Formula	Symmetry	Functional	Remark	Result	experiment
PuP2H8Cl6	Fm-3m	r²SCAN+rVV10	-	Pu spin moment magnitude (with SOC) 3.67 μB	-
PuAu2Zn3	#191	r²SCAN	-	R at λ = 450 nm 53 %; R at λ = 550 nm 61 %; R at λ = 633 nm 65 %; R at λ = 650 nm 66 %	-
Rb2UBr4Cl2	#12	r²SCAN+U	-	hole effective mass along b 3.5 m0; hole effective mass along the a axis 6.8 m0; mh* (⊥ ab plane) 13 m0	-
Cr2SnGeO8	#12	r²SCAN+U	-	Vzz at the Ge nucleus 6.23 ×10²¹ V/m²; EFG asymmetry parameter η at the Ge site 0.25; magnitude of the Ge quadrupole coupling constant 29.5 MHz; highest NQR transition frequency for Ge 4.89 MHz	-
Zr3Ni3Ga8	C2/m	r²SCAN	-	mean net atomic charge of Zr from Bader analysis 1.50 e; mean net atomic charge of Ni from Bader analysis -0.72 e; mean net atomic charge of Ga from Bader analysis -0.29 e	-
Cr3S4-type FeTi2S4	-	HSE06	-	largest eigenvalue of the hole effective mass tensor 0.83 m0; density of states effective mass of holes 0.89 m0; NV (300 K) 2.1e+19 cm⁻³	-
Sr3Ce2UAs6	#12	r²SCAN+rVV10	-	DOS at EF with SOC 0.90 per eV per atom	-
MoGe2	Pnma	r²SCAN	-	bulk modulus 172 GPa	-
MnHfO4	#13	r²SCAN+U	-	me* at 4° from [10−1] 1.4 m0; me* at 7° from [101] 2.3 m0; me*[010] 4.6 m0	-
GaI	I4/mmm	r²SCAN+rVV10	-	magnitude of the I quadrupole coupling constant 47.8 MHz; highest NQR transition frequency for I 14.3 MHz	-
NbV4W5	#123	r²SCAN	-	absorption cross section per unit volume of a small sphere in water from 400 to 700 nm 11 μm²/μm³; absorption cross section per unit volume of a small sphere in water from 700 to 1350 nm 4.5 μm²/μm³	-
Ti6TaCo5	#71	r²SCAN	-	g(EF) 0.56 per eV per atom	-
NaUBrCl4	#12	r²SCAN+U shifted to the HSE06 gap	-	threshold energy for direct absorption of 1 per micrometer 3.42 eV; calculated onset energy in excess of the band gap Eg 0.29 eV; threshold energy for direct absorption of 10 per micrometer 4.67 eV; linear absorption coefficient (direct transitions, 589 nm) 0.00 per μm; theoretical maximum power conversion efficiency of a 0.5 μm thick solar cell from direct absorption 0.9 %	-
Sc2TiInN	#123	r²SCAN	-	bulk modulus 122 GPa	-
KAgPuBr5	#15	r²SCAN+rVV10	-	dNN(Ag–Br) 2.67 Å; dNN(Pu–Br) 2.85 Å; dNN(K–Br) 3.20 Å	-
LaNi2Si3	#139	r²SCAN	-	Re(ε) at 633 nm 1.3; imaginary dielectric function ε2(633 nm) 13	-
Pd2CrSe6	#12	r²SCAN+rVV10	-	ΔEf -0.4 eV atom⁻¹	-
Y2Au3Al4Si2	#65	r²SCAN	-	dNN(Si–Si) 2.40 Å; dNN(Au–Si) 2.41 Å; dNN(Au–Al) 2.57 Å; dNN(Y–Si) 3.07 Å	-
LaMg2Ni	Cmcm	r²SCAN	metallic, and in good metals electrons carry most of the heat	Wiedemann–Franz electronic thermal conductivity at room temperature 13 W/mK; Pugh ratio (K/G) 3.03; P-wave velocity VP 4.10 km s⁻¹; transverse acoustic velocity 1.96 km s⁻¹; average acoustic velocity 2.21 km s⁻¹; Debye temperature TD 233 K; lower limit of lattice thermal conductivity 0.56 W/mK	-
K4AgU3S8	#166	r²SCAN+rVV10	-	spontaneous magnetization 0.20 T; spin polarization of the density of states at the Fermi level 100 %	-
rhombohedral Gd2Fe17	R-3m	r²SCAN	-	ΔEf 0.0 eV atom⁻¹	formation enthalpy -43.7 kJ/mol (298 K, solution calorimetry in molten Al)
Li3YSc2Se6	C2/m	r²SCAN	-	Y 4d PDOS per atom integrated over occupied states 1.8; Sc 3d PDOS per atom integrated over occupied states 1.6; Se 4p PDOS per atom integrated over occupied states 4.9; centroid of the occupied Se 4p PDOS (E_VBM = 0) -2.05 eV	-
La3Ni4In4	#71	r²SCAN	-	g(EF) 0.55 per eV per atom	-
HfRhPdAu	#47	r²SCAN	-	ε″ (interband, 0.5 eV) 1.1; ε″ (interband, 0.75 eV) 2.4; ε″ (interband, 1 eV) 9.2; ε″ (interband, 1.25 eV) 15; ε″ (interband, 1.5 eV) 21; ε″ (interband, 2 eV) 36	-
BaY2Mg3	P4/mmm	r²SCAN	-	g(EF) 1.01 per eV per atom	-
Ca3Au	#11	r²SCAN	-	ε″ (interband, 3 eV) 2.2; ε″ (interband, 5 eV) 3.6	-
Rb5TlF6	#12	r²SCAN	-	calculated Eg (direct) 5.31 eV; calculated Eg (with SOC) 4.88 eV	-
LaGa2Al	#40	r²SCAN	-	Re(ε) at 633 nm -11; imaginary dielectric function ε2(633 nm) 29	-
La4PdIn12	Im-3m	r²SCAN	-	g(EF) 0.25 per eV per atom	-
Ca3Fe2Zr2SiO12	#142	r²SCAN+U	-	hole eff. mass (ab plane) 44 m0; effective mass of holes in the c direction 7.9 m0	-
LaYAgAu	F-43m	r²SCAN	-	ΔEf -0.6 eV atom⁻¹	-
TaVPd6	P4/mmm	r²SCAN	-	largest local spin moment inside an integration sphere 2.20 μB	-